First-principles data

Within DFT (r2SCAN), the 121Sb Mössbauer parameters of CrSb2Ti4 (I4/mcm) is found to have a Sb isomer shift relative to InSb of 1.01 mm/s, a Sb quadrupole coupling constant of -4.89 mm/s, a Vzz at the Sb nucleus of 11.1 ×10²¹ V/m² and an EFG asymmetry (Sb) of 0.22.
Within DFT (r2SCAN), F6Fr2KZn (Fm-3m) is found to have a Vzz at the Fr nucleus of 0.00 ×10²¹ V/m², a Vzz at the K nucleus of 0.00 ×10²¹ V/m², a Vzz at the Zn nucleus of 0.00 ×10²¹ V/m², a Vzz at the F nucleus of 12.6 ×10²¹ V/m² and an EFG asymmetry (F) of 0.00.
Ga3IrTi2 (P63/mmc) was studied in DFT (r2SCAN), where its Ti 3d PDOS at EF (states/eV/Ti atom) equals 0.77, its Ir 5d PDOS at EF (states/eV/Ir atom) equals 0.27, its Ga 4s PDOS at EF (states/eV/Ga atom) equals 0.051 and its Ga 4p PDOS at EF (states/eV/Ga atom) equals 0.21.
Ag3AlBa2Ga4 (P-4m2) was studied in DFT (r2SCAN), where its average volume per atom equals 23.2 Å³ per atom.
Within DFT (r2SCAN), Co4Pt5 (I4/mmm) is found to have a rigidity modulus of 88.6 GPa, a modulus of elasticity in tension of 235 GPa, a transverse contraction ratio of 0.32, a ρ_calc of 16.4 g/cm^3, a hydrostatic bulk modulus of 223 GPa and an elastic anisotropy index Aᵁ of 0.96.
Cs3Sr2PaS6 (C2/m) was studied in r2SCAN+SOC, where its valence-band spin-splitting energy equals 0.00 meV, its valence-band spin-splitting coefficient α equals 0.00 eV Å, its magnitude of the conduction-band spin splitting equals 0.00 meV and its spin-splitting coefficient α for conduction electrons equals 0.00 eV Å.
C11H12N4O7S (P1) was studied in r2SCAN+rVV10, where its mean Bader charge on carbon atoms equals 0.20 e, its mean Bader charge on hydrogen atoms equals 0.19 e, its mean Bader charge on oxygen atoms equals -0.85 e, its mean Bader charge on nitrogen atoms equals -0.27 e and its mean Bader charge on sulfur atoms equals 2.57 e.
Within DFT (r2SCAN), ordered W0.5Mo0.5 (Cmme) is found to have an average volume of tungsten atoms by Bader partitioning of 16.1 Å³ and an average volume of molybdenum atoms by Bader partitioning of 15.4 Å³.
Within r2SCAN+rVV10, Te8Zr5 (C2/m) (remark: metallic, and in good metals electrons carry most of the heat) is found to have a K/μ of 1.60, a longitudinal sound velocity vL of 3.82 km s⁻¹, a speed of sound (transverse waves) of 2.23 km s⁻¹, an average speed of sound of 2.47 km s⁻¹, a Debye characteristic temperature of 239 K and a minimal lattice thermal conductivity (k_min) of 0.49 W/(m K).
CdAl2SiO6 (C2/c) was studied in r2SCAN shifted to the HSE06 gap, where its n(0) equals 1.69, its clamped-ion dielectric permittivity ε(∞) equals 2.86, its index of refraction at 589 nm equals 1.71, its long-wavelength birefringence equals 0.047, its Δn at 589 nm equals 0.047 and its Abbe's number equals 54.
Pt3Zn7 (C2/m) was studied in DFT (r2SCAN), where its energy width ΔE of the hyperbolic window equals 0.00 eV and its average imaginary part of the interband relative permittivity (800–2500 nm) equals 35.
Within hybrid DFT (HSE06), Tl2InCl3 (Cmcm) is found to have a calculated energy band gap of 2.96 eV.
CuHf6Sn2 (P-62m) was studied in DFT (r2SCAN), where its interband part of Im ε(ω) at a photon energy of 0.5 eV equals 48, its interband part of Im ε(ω) at a photon energy of 0.75 eV equals 29, its interband part of Im ε(ω) at a photon energy of 1 eV equals 19, its interband part of Im ε(ω) at a photon energy of 1.25 eV equals 20, its interband part of Im ε(ω) at a photon energy of 1.5 eV equals 19 and its interband part of Im ε(ω) at a photon energy of 2 eV equals 20.
Within r2SCAN shifted to the HSE06 gap, Ga2P2Sr (P21/c) is found to have a calculated absorption threshold measured from the band-gap energy of 0.33 eV, a lowest photon energy with direct absorption coefficient α_dir ≥ 10 μm⁻¹ of 2.39 eV, a linear absorption coefficient (direct transitions, 589 nm) of 1.9 per μm and a theoretical maximum power conversion efficiency of a 0.5 μm thick solar cell from direct absorption of 18.1 %.
Within DFT (r2SCAN), BFe2Si2Y (P4/mmm) is found to have a μ_Y of 0.03 μB, a μ_Fe of 1.70 μB, a μ_Si of -0.06 μB and a μ_B of -0.12 μB.
Within DFT (r2SCAN), SrRhZn11 (C2/m) is found to have a formation energy per atom of -0.22 eV per atom.
SbSc2Te (R-3m) was studied in r2SCAN+rVV10, where its Te 5s PDOS per atom integrated over occupied states equals 1.7, its occupied Te 5s band center relative to the Fermi level equals -12.71 eV, its Te 5p PDOS per atom integrated over occupied states equals 4.7 and its occupied Te 5p band center relative to the Fermi level equals -4.36 eV.
Within DFT (r2SCAN), B19 WIr (Pmma) is found to have a single-crystal elastic constant C11 of 669 GPa, a single-crystal elastic constant C12 of 201 GPa, a single-crystal elastic constant C13 of 237 GPa, a single-crystal elastic constant C22 of 704 GPa, a single-crystal elastic constant C23 of 179 GPa and a single-crystal elastic constant C33 of 629 GPa.
Zr2MoZn (P4/mmm) was studied in DFT (r2SCAN), where its Vzz at the Zr nucleus equals 4.27 ×10²¹ V/m², its EFG asymmetry (Zr) equals 0.00, its abs(CQ) for Zr equals 18.2 MHz, its highest-frequency Zr NQR line equals 5.45 MHz, its Vzz at the Mo nucleus equals 8.03 ×10²¹ V/m² and its EFG asymmetry (Mo) equals 0.00.
Within DFT (r2SCAN), Ir2MnRh (I4/mmm) is found to have a reflectance at 450 nm of 67 %, a reflectance at 550 nm of 67 %, a reflectance at 633 nm of 71 % and a reflectance at 650 nm of 71 %.
Within DFT (r2SCAN), Ge2InLa6S14 (P3) is found to have a nearest-neighbour Ge–S distance of 2.20 Å, a nearest-neighbour In–S distance of 2.65 Å and a nearest-neighbour La–S distance of 2.90 Å.
Within DFT (r2SCAN), PSc4Se2Si (P2/m) is found to have an intraband plasma frequency of 3.72 eV, a r.m.s. Fermi speed of 6.41 ×10⁵ m/s, a resistivity–mean free path product (ρλ) of 23.0 ×10⁻¹⁶ Ω m², a smallest principal plasma frequency of 3.43 eV, an ωp,max of 3.87 eV and a ρλ product along the best axis of 21.4 ×10⁻¹⁶ Ω m².
calcium titanium oxide (Cmcm) was studied in DFT (r2SCAN), where its non-SOC r2SCAN band gap equals 2.56 eV. As measured, CaTiO3 (Pnma) has a band gap of 3.4 eV (single crystal).
Within DFT (r2SCAN), ScMnAl5 (P4/mmm) is found to have a Vzz at the Sc nucleus of -1.82 ×10²¹ V/m², an EFG asymmetry (Sc) of 0.00, an abs(CQ) for Sc of 9.66 MHz, a highest-frequency Sc NQR line of 2.07 MHz, a Vzz at the Mn nucleus of 1.05 ×10²¹ V/m² and an EFG asymmetry (Mn) of 0.00.